(O2)Sb(Cl2)F6 (P-1): calculated and measured properties

### Volume
| source | value | notes |
|---|---|---|
| r²SCAN+rVV10 | 16.12 Å³/atom | calculated |
| expt. | 17.05 Å³/atom | 120 K, diffraction |